First-principles data

compound	symmetry	case	theory	remark	result	measured
hcp Cd	P63/mmc	at 4 GPa	GGA-PBEsol	-	relative change in volume ΔV/V$_0$ -5.567 %	-
chalcopyrite LiInTe2	I-42d	-	PBE+D3	-	θ$_D$ from elastic constants 173.6 K	-
SrTiO3	P4/mbm	-	rigid-ion Morse (force field)	-	mean atomic volume 12.1 Å³/atom	SrTiO3 (Pm-3m): volume 11.91 Å³/atom (diffraction)
GaAlSb$_2$	P3m1	biaxial ε$_∥$ = +1%, (11$\bar{2}$0) plane	MACE-MPA-0 (machine-learned potential)	-	total energy per atom referenced to zero strain 1.773 meV/atom; average of the two in-plane principal stresses (tension taken as positive) 0.944 GPa	-
HfZrMo2N4	Pmm2	-	GGA-PBE	-	DOS near E$_F$ (about ±0.2 eV) 0.585 states/eV per atom	-
ZrN	P63/mmc	-	SCAN	doubtful	average Fermi velocity 4.701 10⁵ m/s	-
EuBaHfTiO$_6$	F$\bar{4}$3m	-3% (001) biaxial strain, out-of-plane dimension fixed	GGA-PBE	-	net spin moment 0.70 μB per atom	-
Ba$_2$ZrTiTe$_6$	P$\bar{3}$m1	-	PET-OMAD-S (machine-learned potential)	-	mean atomic volume 31.4 Å³/atom	-